GGA-PBE run on willemite-II silicon nitride, +1% biaxial strain parallel to (001) (remark: without LO-TO splitting) finished: highest zone-center phonon = 896 cm-1 [observed: unstrained Si3N4 (beta, P63/m): highest zone-centre phonon 1045 cm⁻¹ (ceramic, 300 K, micro-Raman)]
GGA-PBE run on chalcopyrite silver aluminum selenide, lattice fixed to that of AgGaSe2 (remark: without LO-TO splitting) finished: highest zone-center phonon = 335 cm-1
vdW-DF-C09 run on ZnCl2 (R-3m) (remark: without LO-TO splitting) finished: highest zone-center phonon = 263 cm-1
GGA-PBE run on tetragonal Al4CuRu (P4/nmm, tetragonal), -1% biaxial strain parallel to (001) (remark: without LO-TO splitting) finished: highest zone-center phonon = 317 cm-1